tetragonal strontium hafnium oxide [No. 140], biaxial ε<sub>∥</sub> = +1.5%, (001) plane by DFT (PBE) → volume 14 Å³ per atom
monoclinic ordered W<sub>0.5</sub>Mo<sub>0.5</sub>Te<sub>2</sub> [No. 11], ε_[010] = -2.4%, uniaxial by r²SCAN+D3(BJ) → computed band gap 0.0 eV
tetragonal TiAuLi<sub>2</sub> [No. 123] by DFT (PBEsol) → density of states within about 0.2 eV of the Fermi level 0.720 states/eV per atom, mean Fermi velocity 2.976 10⁵ m/s, spin polarisation near the Fermi level -2.04 %, largest spin moment on one atom 0.905 μB
ε-HFeO<sub>2</sub> [No. 31] by r²SCAN+rVV10 → largest spin moment on one atom 3.951 μB [observed: HFeO2 (Pnma): ordered moment = 4.45 μB (powder, for Fe, neutron diffraction)]
CdZnF4 [Cmmm], at 6 GPa by PBEsol+D3 (remark: without LO-TO splitting) → top optical phonon 548 cm⁻¹
cubic Sr<sub>2</sub>TiGeO<sub>6</sub> [No. 225] by DFT (PBEsol) → computed smallest direct gap 2.776 eV
Sr2NbTiO6 [P4/mmm], -0.8% uniaxial strain along [001] by DFT (PBE) → density of states within about 0.2 eV of the Fermi level 0.206 states/eV per atom, energy relative to the unstrained cell 0.834 meV/atom, uniaxial stress, positive in tension -2.388 GPa
Hf2SnSiO8 [Cmm2], -1.5% biaxial strain in the (010) plane by MACE-MPA-0 (machine-learned potential) → energy relative to the unstrained cell 8.498 meV/atom, mean in-plane stress, positive in tension -8.206 GPa
cubic Na (elemental sodium) [No. 229], under 4 GPa by PW91 → volume 27 Å³ per atom [observed: Na (Im-3m) at ambient pressure: volume = 39.49 Å³/atom (293 K, diffraction)]
orthorhombic CaCdAsBr [No. 25], under 1 GPa by DFT (PBE) → volume 34 Å³ per atom
orthorhombic Ca<sub>2</sub>RhO<sub>4</sub> [No. 64] by rSCAN → net moment 0.1 μB per atom
orthorhombic WRe<sub>3</sub>O<sub>12</sub> [No. 25] by DFT (LDA) (remark: doubtful) → density of states within about 0.4 eV of the Fermi level 0.327 states/eV per atom
TaNbV2O10 [P4] by DFT (PBEsol) → lattice constant a 6.793 Å, lattice constant c 4.002 Å, density 4.816 g/cm³, mean distance to the nearest neighbour 1.738 Å
SbAgSn2Bi2 [P-6m2] by DFT (PBE) → density 8.815 g/cm³, mean distance to the nearest neighbour 3.153 Å, lattice constant a 5.482 Å, lattice constant c 6.405 Å, mean distance from the Bi site to its 11 nearest neighbours 3.380 Å
trigonal Au<sub>2</sub>CuInSn [No. 156], biaxial ε<sub>∥</sub> = -1.5%, (11-20) plane by DFT (r2SCAN) → volume 20 Å³ per atom
GeSi3 [Pmc21] by DFT (LDA) (remark: without LO-TO splitting) → top optical phonon 497 cm⁻¹ [observed: Si0.75Ge0.25 (diamond-type random alloy, Fd-3m): highest zone-centre phonon = 502 cm⁻¹ (film, 300 K, Raman scattering)]
L12 FePt3 [Pm-3m] by DFT (PBE) (remark: not the ground state) → density of states within about 0.2 eV of the Fermi level 1.107 states/eV per atom, mean Fermi velocity 3.172 10⁵ m/s, spin polarisation near the Fermi level -36.29 %, largest spin moment on one atom 3.259 μB [observed: ordered moment = 3.3 μB (for Fe)]
orthorhombic ordered Zr<sub>0.25</sub>Ti<sub>0.75</sub>O<sub>2</sub> [No. 21], ε_[001] = +3%, uniaxial by PET-OMat-S (machine-learned potential) → energy relative to the unstrained cell 4.967 meV/atom, uniaxial stress, positive in tension 4.385 GPa
trigonal TaSiC<sub>2</sub> [No. 156] by PET-OMat-S (machine-learned potential) → lowest optical phonon at the zone centre (negative if imaginary) 45.71 cm⁻¹
monoclinic GeHf<sub>2</sub>N<sub>4</sub> [No. 11] by DFT (PBE) → energy of formation -1.1 eV per atom
full-Heusler MnFe<sub>2</sub>Ge by DFT (PBE) → volume 12 Å³ per atom
orthorhombic WMoO<sub>5</sub> [No. 38], biaxial ε<sub>∥</sub> = -1%, (100) plane by DFT (PBE) → longest distance from Mo to its first shell of neighbours 2.188 Å, strain normal to the (100) plane 0.119 %
trigonal ordered Cd<sub>0.25</sub>Zn<sub>0.75</sub>S [No. 156] by DFT (PBEsol) → bulk modulus 73 GPa
HfZr3O8 [P-4m2] by PW91 → volume 11 Å³ per atom
monoclinic W<sub>2</sub>MoSi<sub>6</sub> [No. 12], ε_[100] = -1.5%, uniaxial by rev-vdW-DF2 → density of states within about 0.2 eV of the Fermi level 0.081 states/eV per atom
hexagonal CsHgBr<sub>3</sub> [No. 194] by PET-OMat-S+D3(BJ) (machine-learned potential) → volume 35 Å³ per atom [observed: CsHgBr3 (P32): volume = 37.04 Å³/atom (296 K, diffraction)]
rhombohedral CsICl<sub>2</sub> (cesium dichloroiodate) [No. 166], +3% shear deformation between [0001] and [1-100] by PBE0@PBE → computed smallest direct gap 4.375 eV
orthorhombic BaSnZr<sub>2</sub>O<sub>6</sub> [No. 25], biaxial ε<sub>∥</sub> = +1%, (001) plane by DFT (r2SCAN) → longest distance from O to its first shell of neighbours 2.385 Å
AlB2-type CrB2 [P6/mmm] by DFT (PBE) (remark: not the ground state) → density of states within about 0.2 eV of the Fermi level 0.855 states/eV per atom, mean Fermi velocity 2.714 10⁵ m/s, spin polarisation near the Fermi level 57.52 %, largest spin moment on one atom 0.547 μB [observed: ordered moment = 0.5 μB (hexagonal C32 (AlB2-type), single crystal, for Cr, neutron scattering)]
orthorhombic Hf<sub>2</sub>ZrSnO<sub>8</sub> [No. 25] by GW (G₀W₀@PBE) → computed band gap 3.9 eV
monoclinic CdMnSe<sub>2</sub> [No. 8], biaxial ε<sub>∥</sub> = +0.8%, (010) plane by DFT (PBEsol) → hole mass (harmonic mean over directions) 0.966 m_e, largest spin moment on one atom 4.149 μB, energy relative to the unstrained cell 0.628 meV/atom, mean in-plane stress, positive in tension 0.520 GPa
monoclinic Cd<sub>2</sub>Mg<sub>2</sub>S<sub>3</sub>Se [No. 8] by DFT (PBEsol) → volume 25 Å³ per atom